Compound	Space group	lab value	Functional	Remark	Result
CuIrTeO6	No. 163	-	r2SCAN meta-GGA	-	mean spins with what they induce (Cu) 0.88 μB; mean spins with what they induce (Ir) 1.11 μB
CrFeP	No. 189	CrFeP (Pnma): volume = 11.55 Å³/atom (diffraction)	r2SCAN meta-GGA	-	volume 11.5 Å³ per atom
ScTiIr	Pnma	-	r2SCAN meta-GGA	-	net magnetic moment 0.00 μB per atom
Au5AlSn4	P-1	-	r2SCAN meta-GGA	-	formation energy -0.11 eV per atom
cubic magnesium hexafluorozirconate	-	-	r²SCAN shifted to the HSE06 gap	-	onset of direct absorption at 10 per μm 9.40 eV; direct absorption at 589 nm 0.00 per μm; efficiency of an ideal solar cell 0.5 μm thick by direct absorption 0.0 %
C8H8Br2N2O3	No. 9	-	r²SCAN+rVV10	-	energy above hull 472 meV/atom; cohesive energy 4.52 eV/atom; density 2.26 g/cm³
Ca3Cu4Zn2	No. 12	-	r2SCAN meta-GGA	-	states at the Fermi level per eV per atom of its element (Ca 3d) 0.45; states at the Fermi level per eV per atom of its element (Cu 3d) 0.064; states at the Fermi level per eV per atom of its element (Zn 3d) 0.006
ZnPt2O6	No. 162	-	r2SCAN meta-GGA	-	site moments (Pt) 0.25 μB; site moments (O) 0.22 μB
TlAl(BO3)2	R-3	-	r2SCAN meta-GGA	-	electrons per atom (filled shells, Tl 6s) 0.8; band centre from the valence band top (filled shells, Tl 6s) -5.47 eV; electrons per atom (filled shells, Tl 6p) 0.7; band centre from the valence band top (filled shells, Tl 6p) -3.38 eV; electrons per atom (filled shells, Al 3p) 0.7; band centre from the valence band top (filled shells, Al 3p) -4.64 eV
CaPtO3	No. 148	-	r2SCAN meta-GGA	-	mean Bader charge (Ca) 1.59 e; mean Bader charge (Pt) 1.58 e; mean Bader charge (O) -1.06 e
CrFe4Al3	No. 123	-	r2SCAN meta-GGA	metallic, and in good metals electrons carry most of the heat	bulk over shear modulus 1.81; longitudinal sound speed 6.32 km/s; transverse sound speed 3.57 km/s; mean sound speed 3.97 km/s; Debye temperature 513 K; minimum lattice thermal conductivity 1.4 W/(m K)
magnesium scandium sulfide (MgSc2S4)	No. 62	-	r2SCAN meta-GGA	-	mean Bader charge (Mg) 1.68 e; mean Bader charge (Sc) 1.91 e; mean Bader charge (S) -1.37 e
CoNi	No. 12	-	r2SCAN meta-GGA	-	formation energy 0.01 eV per atom
Ir2InAl	No. 123	-	r2SCAN meta-GGA	-	mean Bader basin volume (Ir) 21.1 Å³; mean Bader basin volume (In) 13.9 Å³; mean Bader basin volume (Al) 4.2 Å³
Y3CuO6	No. 2	-	r²SCAN shifted to the HSE06 gap	-	refractive index at 589 nm (at 36° from a) 1.98; refractive index at 589 nm (at 29° from c) 2.44; refractive index at 589 nm (at 18° from b) 2.57
HfTaAlC	No. 187	-	r2SCAN meta-GGA	-	elastic constant (C11) 344 GPa; elastic constant (C12) 88.7 GPa; elastic constant (C13) 108 GPa; elastic constant (C33) 298 GPa; elastic constant (C44) 138 GPa
La5AlSn2	I4/mcm	-	r2SCAN meta-GGA	-	states at the Fermi level 0.73 per eV per atom
Sr3Y4Te8	No. 12	-	r²SCAN+rVV10	-	formation energy -1.76 eV per atom
InTcI6	No. 12	-	r²SCAN+rVV10	-	distance to the next valence band of its spin 0.69 eV
Y10Si3Se7	C2/m	-	r2SCAN meta-GGA	-	nearest neighbours (Y–Si) 2.80 Å; nearest neighbours (Y–Se) 2.89 Å
Ca2Cu3In	No. 69	-	r2SCAN meta-GGA	-	absorption of a small sphere in water (400 to 700 nm) 29 μm²/μm³; absorption of a small sphere in water (700 to 1350 nm) 6.8 μm²/μm³
WAlGe	No. 107	-	r2SCAN meta-GGA	-	wavelength (dip in reflectance) 590 nm; reflectance (dip in reflectance) 37 %
NaAcOSe	No. 129	-	r2SCAN meta-GGA	-	calculated least direct gap with spin-orbit coupling 3.00 eV
K3Na2ReO6	No. 12	-	HSE06 hybrid DFT	-	calculated band gap 3.68 eV